| crystal | symmetry | case | theory | remark | E_vac − E_VBM [eV] | lab value |
|---|---|---|---|---|---|---|
| t-hafnium oxide | - | (100) face, 7.1 Å slab | AM05 | - | 5.67 | - |
| InN4Sc2Y | No. 139 | (100) face, 11.6 Å slab | RPBE | - | 3.35 | - |
| Mg2S3Sn | No. 164 | (10-10) face, 9.8 Å slab | WC | - | 4.13 | - |
| La2LuO6Y | No. 156 | (11-20) face, 7.6 Å slab | PBEsol | - | 4.16 | - |
| cubic aluminum antimonide | - | (110) face, 8.8 Å slab | r2SCAN | - | 5.12 | ionisation energy = 5.22 eV ((110) face) |
| ordered Ge0.4Si0.6 | No. 12 | (001) face, 5.3 Å layer with hydrogen surface passivation | HSE06@PBE | - | 5.67 | - |
| SSeSn | - | 2D form | HSE06 | doubtful | 6.53 | - |
| BN (boron nitride) | - | substitutional silicon impurity at the boron site (Si(B)) in a sheet, 25% Si-doped | LDA | doubtful | 4.45 | - |
| Al2CTe | - | (11-20)-oriented slab, approximately 7 Å thick, indexed in the unit cell of the ordered structure | WC | - | 4.72 | - |
| BiSbSe2Te | No. 160 | 2D form, 1-layer slab | PBEsol+D3(BJ) | - | 5.70 | - |
| hexagonal yttrium oxide | No. 164 | (11-20) face, 3.6 Å slab | HSE06@PBE | - | 5.76 | - |
| SSeZr | No. 186 | 2D form, 1-layer slab | PBE | doubtful | 6.46 | - |
| Br4TlY | No. 65 | (010) face, 20.9 Å slab | HSE06@PBE | - | 7.05 | - |
| Ta2O5 (tantalum pentoxide) | No. 59 | (010) face, 13.0 Å slab | rev-vdW-DF2 | - | 5.80 | - |
| Hf2ZrSe6 | - | sheet | HSE06@PBE | - | 5.89 | - |
| chalcopyrite CuGaS2 | I-42d | (110) surface, 7.5 Å film | PBEsol | - | 5.36 | - |
| AlBN2 | No. 156 | (11-20) face, 4.3 Å slab | PBE | - | 4.87 | - |
| ordered WS1.5Se0.5 | No. 8 | 2D form, 1-layer slab | HSE06 | doubtful | 5.70 | - |
| Sc2O3 (scandium oxide) | No. 160 | (11-20) face, 5.1 Å slab | PBEsol | - | 5.68 | - |
| Si5CGe4 | R3m | (11-20) surface, 3.8 Å film | r2SCAN | - | 5.20 | - |
| ilmenite sodium bismuthate | - | (11-20) face, 8.4 Å slab | HSE06 | - | 8.12 | - |
| ordered Mg0.5Zn0.5Cl2 | No. 12 | 2D form, thickness of 2 layers | LDA | - | 8.06 | - |
| t-zirconia | - | (100) face, 5.4 Å slab | PBE0@PBE | - | 6.25 | - |
| Cd2SeTe2Zn | No. 44 | (010) face, 10.9 Å slab | PBE | - | 5.10 | - |
| InSbSe3 | No. 160 | 2D form, thickness of 2 layers | rVV10 | doubtful | 5.95 | - |
| AlAsBiGa | No. 160 | (11-20) face, 8.4 Å slab | PBE+D4 | - | 4.53 | - |
| B1 scandium nitride | - | (110) face, 9.6 Å slab | LDA | - | 3.77 | - |
| AlInN4Y2 | No. 156 | (11-20) face, 5.4 Å slab | PBEsol | - | 3.87 | - |
| MgCdCl2Br2 | Cm | sheet, 2 layers | PBE+D3(BJ) | doubtful | 7.23 | - |
| CCsNO | No. 62 | (001) face, 11.2 Å slab | HSE06@PBE | - | 6.65 | - |
| SnO (tin monoxide) | No. 31 | 2D form, thickness of 4 layers | PBE+D3(BJ) | - | 4.88 | SnO (P4/nmm): ionisation energy = 4.65 eV (film, p-type, measured in air, photoelectron spectroscopy in air) |
| MoSeTe | No. 156 | 2D form, thickness of 2 layers | rVV10 | doubtful | 5.63 | - |